DFT results

Formula  Symmetry  Theory  Volume [Å³ per atom]  lab value
MnFe2Si  Fm-3m  MACE-MPA-0 (machine-learned potential)  10.9  volume 10.92 Å³/atom (diffraction)
monoclinic InAl₃P₂Sb₂  Cm  DFT-PBE  26.5  -
monoclinic CdZnBa₂O₂Se₂  Pm  MACE-MPA-0 (machine-learned potential)  24.3  -
MgCdF4  Cmmm  DFT-PBEsol  13.1  -
tungsten (W)  -  DFT-PBE  16.1  volume 15.85 Å³/atom (diffraction)
orthorhombic Pb₅SnS₄Se₂  Cmmm  r²SCAN+rVV10  26.8  -
Sn3Si  Imm2  DFT-PBEsol  30.7  -
cubic ordered PbTe₀.₂₅S₀.₇₅  Pm3̄m  DFT-r2SCAN  29.0  -
monoclinic cadmium mercury zinc selenide (Cd₃HgZnSe₅)  Cm  DFT-r2SCAN  27.6  -
monoclinic iridium platinum silicide (IrPtSi₂)  P2₁/m  SevenNet-l3i5 (machine-learned potential)  15.1  -
monoclinic Zn₂CdMgSeS₃  Cm  DFT (LDA)  21.7  -
orthorhombic ordered Mg₀.₅Zn₀.₅O  Pmn2₁  DFT-PBEsol  12.3  -
ZnCdS2  P-4m2  r²SCAN+D3(BJ)  21.9  -
dhcp aluminum  P6₃/mmc  PW91  16.7  Al (Fm-3m): volume 16.41 Å³/atom (diffraction)
rhombohedral Zr₃Si₃N₈  R3̄m  DFT (LDA)  10.8  -
monoclinic intermetallic Co₂Cu  P2/m  MACE-MPA-0 (machine-learned potential)  11.3  -
monoclinic Ga₆In₆P₉SbAs₂  Pm  PET-OMat-S (machine-learned potential)  24.8  -
In5NP2As2  R3m  DFT-PBE  25.5  -
rhombohedral Si₄C  R3m  PET-OMat-S (machine-learned potential)  16.0  -
trigonal titanium disulfide (TiS₂)  P3̄m1  PBE+D3(BJ)  17.9  volume 18.96 Å³/atom (diffraction)
cubic ordered Cd₀.₇₅Zn₀.₂₅Te  P4̄3m  SevenNet-0 (machine-learned potential)  34.6  -
chalcopyrite silver gallium selenide  -  DFT-PBE  25.8  volume 24.26 Å³/atom (diffraction)
NiP  Pbca  PET-OMat-S (machine-learned potential)  12.7  volume 12.72 Å³/atom (diffraction)
tetragonal barium calcium zirconium oxide (BaCaZr₂O₆)  P4/mmm  DFT-r2SCAN  14.4  -
monoclinic BiSb₃Te₆  Cm  PBE+D3(BJ)  32.0  -
monoclinic intermetallic VMoCo₂Ni₂  C2  DFT-PBE  11.8  -
Ti4SnGeO12  C222  AM05  19.7  -
trigonal ordered Sc₀.₅Ga₀.₅N  P3m1  r²SCAN+D3(BJ)  12.7  -
Ag3TeS3Cl  R3m  DFT-PBE  25.8  -
tetragonal intermetallic Rh₂NiPtPb₈  P422  DFT-r2SCAN  22.4  -
face-centered cubic zirconium  -  MEAM (force field)  23.3  Zr (Im-3m): volume 23.72 Å³/atom (diffraction)
orthorhombic hafnium titanium niobium germanide (HfTiNb₂Ge₈)  C222  DFT-PBE  16.7  -